Ga substituting for B in Mg2Rh5AlB2 (space group P4/mbm) (1 in 8) was studied in r2SCAN, where its a equals 9.374 Å, its lattice constant c equals 2.947 Å, its mean dopant-site bond length (CN = 6) equals 2.340 Å and its ΔV/V (per-atom volumes) equals 2.469 %.
Iridium at the cobalt position (site 2 of 3) in strontium ruthenium cobalt germanide (Sr$_{2}$RuCo$_{3}$Ge$_{4}$) (space group No. 21) (1/9 substitution) was studied in r2SCAN, where its a equals 5.783 Å, its unit cell dimension b equals 5.785 Å, its lattice constant c equals 10.80 Å, its mean dopant-site bond length (CN = 4) equals 2.427 Å and its ΔV/V (per-atom volumes) equals 0.872 %.
Within r2SCAN+D3(BJ), Hf$_{4}$SnS$_{7}$Se$_{3}$ (space group No. 156) is found to have an a of 3.675 Å and a lattice constant c of 29.99 Å.
Tellurium at the sulfur position in GeS$_{2}$ (germanium disulphide) (space group No. 122) (dopant: Te, 12.5%) was studied in HSE06, where its a equals 5.849 Å, its lattice constant c equals 9.202 Å, its mean dopant-site bond length (CN = 2) equals 2.558 Å and its ΔV/V (per-atom volumes) equals 6.233 %.
Iron at the cobalt position (next to 9 Co and 3 Ni) in Co$_{3}$PdNi intermetallic (space group No. 160) (dopant: Fe, 4.76%) was studied in PBEsol, where its a equals 2.542 Å, its lattice constant c equals 30.65 Å, its mean dopant-site bond length (CN = 12) equals 2.511 Å and its ΔV/V (per-atom volumes) equals 0.160 %.
Zinc at the gallium position in GaB$_{4}$As$_{5}$ (space group No. 8) (1/5 substitution) was studied in r2SCAN, where its a equals 6.075 Å, its unit cell dimension b equals 17.61 Å, its lattice constant c equals 3.450 Å, its mean dopant-site bond length (CN = 4) equals 2.347 Å and its ΔV/V (per-atom volumes) equals -0.462 %.
strontium gallium telluride (SrGa$_{2}$Te$_{4}$) (space group No. 66) was studied in r2SCAN, where its a equals 6.775 Å, its unit cell dimension b equals 11.79 Å and its lattice constant c equals 11.84 Å. Experimentally, it has a = 6.74, b = 11.621, c = 11.634 Å (diffraction, on the paper's own axes).
Within r2SCAN, zirconium at the scandium position in scandium selenide (Sc$_{2}$Se) (space group No. 194) (1/16 substitution) is found to have an a of 3.582 Å, a lattice constant c of 12.29 Å, a mean dopant-site bond length (CN = 3) of 2.782 Å and a ΔV/V (per-atom volumes) of -0.511 %.
Within r2SCAN, Ca3La3Sn4 (space group Amm2) is found to have an a of 4.760 Å, a unit cell dimension b of 11.69 Å and a lattice constant c of 11.68 Å.
Within r2SCAN, zinc at the indium position (next to 3 In and 6 La) in La$_{3}$Co$_{2}$In$_{4}$ intermetallic (space group No. 143) (1/12 substitution) is found to have an a of 7.940 Å, a lattice constant c of 3.905 Å, a mean dopant-site bond length (CN = 9) of 3.150 Å and a ΔV/V (per-atom volumes) of -0.992 %.
Within r2SCAN, Y2NbIr4Si3 (space group P-4m2) is found to have an a of 4.087 Å and a lattice constant c of 10.37 Å.
V$_{8}$Al intermetallic (space group No. 139) was studied in r2SCAN, where its a equals 8.959 Å, its lattice constant c equals 3.042 Å, its crystallographic density D$_{x}$ equals 5.910 g cm⁻³, its average nearest-neighbor distance equals 2.545 Å and its shortest interatomic distance equals 2.481 Å.
KIO$_{3}$ (potassium iodate) (space group No. 146) was studied in r2SCAN, where its a equals 12.59 Å and its lattice constant c equals 7.796 Å.
Within r2SCAN, In substituting for Sn in a sheet of SnAt2 (1 in 12) is found to have an a of 4.592 Å, a separation of the outermost nuclei along the surface normal of 3.866 Å, a mean dopant-site bond length (CN = 6) of 3.244 Å and an areal strain based on area per atom of -0.232 %.
Within HSE06+D3, YSI (space group Pmmn) is found to have an a of 4.173 Å, a unit cell dimension b of 5.316 Å, a lattice constant c of 9.475 Å, a crystallographic density D$_{x}$ of 3.917 g cm⁻³, an average nearest-neighbor distance of 2.813 Å and an average interlayer spacing of 9.476 Å. When YSI (hexagonal) is measured, the density is 4.03 g/cm³ (X-ray density).
Within r2SCAN, gallium at the silicon position (site 2 of 4) in Ge$_{2}$Si (space group No. 8) (dopant: Ga, 6.25%) is found to have an a of 20.48 Å, a unit cell dimension b of 3.932 Å, a lattice constant c of 6.506 Å, a mean dopant-site bond length (CN = 4) of 2.413 Å and a ΔV/V (per-atom volumes) of 0.181 %.
Within r2SCAN, arsenic at the tellurium position in CdZn$_{3}$S$_{2}$Te$_{2}$ (space group No. 115) (1/8 substitution) is found to have an a of 4.092 Å, a lattice constant c of 11.81 Å, a mean dopant-site bond length (CN = 4) of 2.498 Å and a ΔV/V (per-atom volumes) of -1.751 %.
NbV$_{2}$ intermetallic (space group No. 227) was studied in r2SCAN, where its a equals 7.127 Å.
NbTe4 (space group C2/c) was studied in PBEsol, where its a equals 9.177 Å, its unit cell dimension b equals 9.200 Å and its lattice constant c equals 6.784 Å.
Within r2SCAN, TiCoAl$_{4}$ intermetallic (space group No. 38) is found to have an a of 3.824 Å, a unit cell dimension b of 3.925 Å, a lattice constant c of 11.40 Å, a crystallographic density D$_{x}$ of 4.167 g cm⁻³, an average nearest-neighbor distance of 2.543 Å and a shortest interatomic distance of 2.438 Å.
Within r2SCAN, lanthanum manganese fluoride (LaMnF$_{5}$) (space group No. 15) (remark: not the ground state) is found to have an a of 9.505 Å, a unit cell dimension b of 6.955 Å and a lattice constant c of 8.046 Å.
magnesium cadmium mercury telluride (MgCdHg$_{2}$Te$_{4}$) (space group No. 111) was studied in r2SCAN, where its a equals 6.554 Å and its lattice constant c equals 6.519 Å.
NaLiSeO$_{4}$ (space group No. 82) was studied in HSE06, where its a equals 5.240 Å and its lattice constant c equals 7.669 Å.
Within r2SCAN, Mg$_{8}$Au$_{3}$Bi$_{2}$ intermetallic (space group No. 65) is found to have an a of 9.052 Å, a unit cell dimension b of 14.60 Å and a lattice constant c of 4.529 Å.